Simulation summary

1. RhIn2 in #140: DFT-r2SCAN (remark: doubtful) lowest optical phonon at the zone centre (negative if imaginary) 82.43 cm⁻¹
2. CoPdCu2N in P4/mmm, -4.5% biaxial strain in the (001) plane, other dimensions held: DFT-PBEsol net magnetic moment 0.27 μB per atom
3. LaCuS2 in P3m1, at 1 GPa: DFT-r2SCAN static dielectric constant 15.0
4. Sr2NbO4 in #139, under 5 GPa: DFT-HSE06 volume 14.0 Å³ per atom
5. In2Al2PAs3 in #156: DFT-PBEsol (remark: without LO-TO splitting) highest zone-center phonon frequency 419 cm⁻¹
6. La2CuGa in #25: DFT-PBEsol density of states within about 0.2 eV of the Fermi level 0.728 states/eV per atom, mean Fermi velocity 2.986 10⁵ m/s, shear modulus (Hill average) 26.42 GPa, Young's modulus (Hill average) 68.11 GPa, Drude plasma energy (mean over directions) 3.271 eV, resistivity times mean free path, ρλ (mean over directions) 18.36 10⁻¹⁶ Ω m²
7. chalcopyrite ZnSiP2 in I-42d, -3% uniaxial strain along [110], other dimensions held: DFT-HSE06 calculated smallest direct gap 1.924 eV, energy relative to the unstrained cell 10.22 meV/atom, uniaxial stress, positive in tension -5.712 GPa [experimental value: unstrained ZnSiP2 (I-42d): smallest direct gap = 2.96 eV (298 K)]
8. Pd6AgAu3Sn2 in #8: DFT-PBEsol volume 16.2 Å³ per atom
9. Zn4SSe2Te in #25: MS0 calculated smallest direct gap 1.503 eV
10. silver indium selenide in #166, (11-20)-plane biaxial strain: -0.75%: DFT-r2SCAN (remark: without LO-TO splitting) highest zone-center phonon frequency 176 cm⁻¹ [experimental value: unstrained AgInSe2 (I-42d): highest zone-centre phonon = 219 cm⁻¹ (single crystal, polarised far-infrared reflectivity at room temperature)]
11. Sr2CuSi in #160, at the lattice parameters of Sr2CuGa: DFT (LDA) net magnetic moment 0.00 μB per atom
12. CaAg2Sn in #225: DFT-PBEsol (remark: doubtful) mean Fermi velocity 9.392 10⁵ m/s
13. CaLaZnSbO6 in #8: DFT-r2SCAN mean electron effective mass 0.44 electron masses
14. Zn2LaCu in #216: DFT-r2SCAN density of states within about 0.2 eV of the Fermi level 0.402 states/eV per atom, mean Fermi velocity 5.009 10⁵ m/s
15. TaPt2 in #63, strained +4.5% in shear between [001] and [100]: SG4 density of states within about 0.2 eV of the Fermi level 0.445 states/eV per atom, energy relative to the unstrained cell 11.35 meV/atom, shear stress 5.115 GPa
16. LiLaS2 in #166: SevenNet-l3i5 (machine-learned potential) formation energy -1.84 eV per atom
17. LiScPt in #11: PET-MAD-S 1.6 (machine-learned potential) volume 17.0 Å³ per atom
18. Pt5Ag3 in #65: DFT-r2SCAN density 16.98 g/cm³, mean distance to the nearest neighbour 2.770 Å, lattice constant a 7.802 Å, lattice constant b 8.148 Å, lattice constant c 3.997 Å, mean distance from the Pt site to its 12 nearest neighbours 2.821 Å
19. Re4S4Te3Se in R3m, +1% biaxial strain in the (0001) plane, other dimensions held: DFT-r2SCAN lowest optical phonon at the zone centre (negative if imaginary) 92.76 cm⁻¹
20. TiGe2O6 in #162: DFT-r2SCAN volume 9.6 Å³ per atom
21. CaCo2Si2N in I4/mmm: r2SCAN+SOC density of states within about 0.2 eV of the Fermi level 0.586 states/eV per atom
22. YLaSi2 in #38: TM formation energy -0.88 eV per atom
23. Pt5InP in #123: DFT-PBEsol formation energy -0.47 eV per atom
24. CdCu2O3 in #59: MACE-MPA-0 (machine-learned potential) volume 12.7 Å³ per atom